Computed values

At the HSE06 level, Ca2La2Pd2CuAg [Cm] shows a cell volume per atom of 26 Å³/atom.
According to r²SCAN, monoclinic Li$_5$SbO$_5$ [No. 12] has a cell volume per atom of 10 Å³/atom. Experiment gives it a volume of 9.64 Å³/atom (diffraction).
At the HSE06 level, TiSiO4 [F-43m] shows a cell volume per atom of 20 Å³/atom.
At the HSE06 level, B1 CdO (uniaxially strained by -4.5% along [001]) shows a cell volume per atom of 13 Å³/atom. In experiments on unstrained CdO (Fm-3m), the volume is 12.94 Å³/atom (diffraction).
According to r²SCAN, 15R-ZnS [No. 160] (+4.5% biaxial strain parallel to (0001)) has a cell volume per atom of 21 Å³/atom. In experiments on unstrained ZnS (15-layer polytype, R3m), the volume is 19.85 Å³/atom (diffraction).
At the PET-OMAD-S (machine-learned potential) level, rhombohedral Cd$_4$HgSe$_2$Te$_3$ [No. 160] (pressure: 1 GPa) shows a cell volume per atom of 31 Å³/atom.
At the GFN1-xTB (tight binding) level, monoclinic WMoSSe$_3$ [No. 6] (uniaxially strained by +0.8% along [010]) (remark: doubtful: it relaxed to a cell whose proportions differ from the given one's by over 8%) shows a cell volume per atom of 19 Å³/atom.
According to r²SCAN, trigonal Ge$_5$SnS$_5$Se [No. 156] (pressure: 4.5 GPa) has a cell volume per atom of 20 Å³/atom.